Crystal & Symmetry & Case & experiment & Functional & Remark & Calculated lowest direct band-gap energy E$_{dir}$ [eV] \\
\hline
K$_2$PbSnBr$_6$ (potassium lead tin bromide) & No. 83 & under an applied pressure of 4 GPa & - & HSE06@PBE & - & 0.788 \\
ordered Cd$_{0.5}$Zn$_{0.5}$Te & No. 156 & - & - & GW (G0W0@PBE) & - & 1.329 \\
K$_2$AgSbI$_6$ & No. 225 & - & - & AM05 & - & 1.375 \\
ordered Sr$_{0.5}$Ca$_{0.5}$HfO$_3$ & No. 123 & - & - & HSE & - & 5.661 \\
Ce$_3$HfO$_8$ (cerium hafnium oxide) & No. 123 & - & - & HSE & - & 3.468 \\
Mg2TiGeO6 & R3 & - & - & B3LYP+D3(BJ) & - & 5.160 \\
hexagonal diamond Si & P63/mmc & +0.5% biaxial strain in the (10-10) plane & unstrained Si (Fd-3m): smallest direct gap = 3.4 eV (300 K) & DFT-LDA & - & 1.061 \\
KLaTi$_2$O$_6$ (potassium lanthanum titanium oxide) & No. 123 & sheared by +3.6% between the [100] and [001] axes & - & PBE0 & - & 4.243 \\
ordered MgS$_{0.5}$Te$_{0.5}$ & No. 156 & under biaxial strain of +2% in the (11$\bar{2}$0) plane & - & SCAN & - & 1.826 \\
FeSi-type RuSi & No. 198 & under biaxial strain of +2% in the (001) plane & unstrained RuSi (P213): band gap = 0.31 eV (activated resistivity) & GGA-PBE & doubtful: the gap is so narrow that the bands may be crossed or inverted & 0.283 \\
ordered ScGa$_{0.5}$Al$_{0.5}$O$_3$ & No. 187 & under biaxial strain of -1.2% in the (0001) plane & - & r²SCAN & - & 3.990 \\
ordered Sn$_{0.5}$Si$_{0.5}$O$_2$ & No. 7 & - & - & GW (G0W0@PBEsol) & - & 5.282 \\
TiZr$_2$O$_6$ (titanium zirconium oxide) & No. 21 & - & - & GGA-PBEsol & - & 4.255 \\
ordered Rb$_{0.5}$Na$_{0.5}$F & No. 166 & - & - & PBE+D3(BJ) & - & 5.563 \\
Ba$_4$Ti$_3$O$_{10}$ (barium titanium oxide) & No. 64 & [010] axis strained uniaxially by -2.25% & - & DFT-LDA & - & 1.835 \\
LaCuS$_2$ (lanthanum copper sulfide) & No. 14 & [010] axis strained uniaxially by +1% & - & HSE & - & 2.170 \\